Computed values

O6SrTi2Zr [P4/mmm, tetragonal]
functional: GGA-PBE
E_form: -2.78 eV atom⁻¹

As2BiCd3P [P-6m2, hexagonal]
functional: MACE-MPA-0 (machine-learned potential)
bulk modulus B0: 38 GPa

rock-salt ErS
functional: SevenNet-l3i5 (machine-learned potential)
remark: not the ground state
shear modulus (VRH average): 33.43 GPa
E_Hill: 90.38 GPa
second-order elastic constant C11: 202.3 GPa
second-order elastic constant C12: 51.25 GPa
second-order elastic constant C44: 17.98 GPa
ν_VRH: 0.352

wurtzite HgS [P63mc], started as wurtzite
functional: GGA-PBEsol
bulk modulus B0: 60 GPa
expt.: HgS (phase not stated): bulk modulus = 68.6 GPa

Hf3Si8W [Amm2, orthorhombic], same cell size and shape as Ti3WSi8
functional: r²SCAN
density of states within about 0.4 eV of the Fermi energy: 0.333 states/eV per atom

BiInSb4Te9, atomically thin sheet, -1.6% in-plane biaxial strain
functional: HSE06@PBE
remark: doubtful: the k-points may have missed a band edge, or a crossing of bands
ionisation energy: 5.02 eV

defect chalcopyrite CdGa2Te4
functional: PET-MAD-S 1.6 (machine-learned potential)
average volume per atom: 32.7 Å^3/atom
expt.: volume = 31.32 Å³/atom (diffraction)

BiGaNb [Cc, monoclinic]
functional: PET-OMat-S (machine-learned potential)
bulk modulus B0: 87 GPa

α-BW [I41/amd, tetragonal], (001) plane strained biaxially by -3%
functional: DFT-LDA
remark: doubtful
strain energy: 38.55 meV atom⁻¹

Cu3TeS3Cl [R3m], -1.6% biaxial strain in the (0001) plane
functional: GGA-PBE
unit cell dimension a: 7.319 Å
c lattice constant: 10.45 Å
D_calc: 4.622 g/cm^3
average nearest-neighbour interatomic distance: 2.325 Å
smallest first-neighbour distance of sulfur: 2.287 Å
maximum first-shell bond length around sulfur: 2.428 Å
expt.: unstrained Cu3TeS3Cl (R3m): a = 7.35, c = 10.387 Å (diffraction)

Br2KPSn [P-6m2, hexagonal]
functional: PET-MAD-S 1.6 (machine-learned potential)
remark: without LO-TO splitting
highest-frequency Γ mode without LO–TO splitting: 341 1/cm

Na6OS5 [P3, trigonal]
functional: GGA-PBEsol
electron effective mass m*: 0.40 m_0